LiV2O5 (Pnma): theory against experiment

Volume. Calculations give 11.66 Å³/atom with PBEsol, 11.57 Å³/atom with r2SCAN+U, 11.7 Å³/atom with r2SCAN and 12.23 Å³/atom with CHGNet 0.3.0 (machine-learned potential). Experiment gives 11.66 Å³/atom (diffraction).